HSE06 run on Cd3Zn2Se4Te (space group R3m) finished: theoretical band gap = 0.7 eV
HSE06 run on CeNi (space group Cmcm), -0.5% uniaxial strain along [010] finished: theoretical band gap = 0.0 eV; vs experiment: unstrained CeNi (Cmcm): band gap = 0 eV (a metal, no gap)
HSE06+D3(BJ) run on Pb4H6Cl10Si4 (space group P-1), at 3 GPa finished: theoretical band gap = 2.4 eV
HSE06 run on CuPtPS2 (space group Cmc21) finished: theoretical band gap = 0.7 eV
SOGGA run on Ag2BaSiSe2Te2 (space group Fmm2), +2% uniaxial strain along [001] finished: theoretical band gap = 0.2 eV
HSE06 run on AgSrTeBr (space group P4/nmm), on the lattice of SrAgTeCl finished: theoretical band gap = 2.3 eV
HSE06 run on LiRbTeBr4Cl2 (space group C2) finished: theoretical band gap = 3.4 eV
HSE06 run on InNiLa2Mg (space group P4/mmm) finished: theoretical band gap = 0.0 eV
r2SCAN run on AuF2 (space group Cmce) (remark: doubtful: a missing or small moment may come from starting with too little spin, or none) finished: theoretical band gap = 0.0 eV
r2SCAN run on ordered NaRbTe0.5Se0.5 (space group Imma) finished: theoretical band gap = 2.3 eV
HSEsol run on D022 Al3V (space group I4/mmm), +2% biaxial strain in the (110) plane, other dimensions held finished: theoretical band gap = 0.0 eV
LDA run on Pt5Cu (space group Cmmm), on the lattice of Pt5Au finished: theoretical band gap = 0.0 eV
HSE06 run on CrVO4-type VInO4, +1% biaxial strain in the (001) plane finished: theoretical band gap = 4.8 eV
PBEsol run on Cu2SrSiTe4 (space group I222) (remark: doubtful: it relaxed to a cell whose proportions differ from the given one's by over 8%) finished: theoretical band gap = 0.0 eV
HSE06 run on H8NC3Cl (space group P21/c), +1.2% uniaxial strain along [010] finished: theoretical band gap = 7.0 eV
PBEsol run on GaLu4Zn3 (space group P4/mmm), on the lattice of Mg3Lu4Ga finished: theoretical band gap = 0.0 eV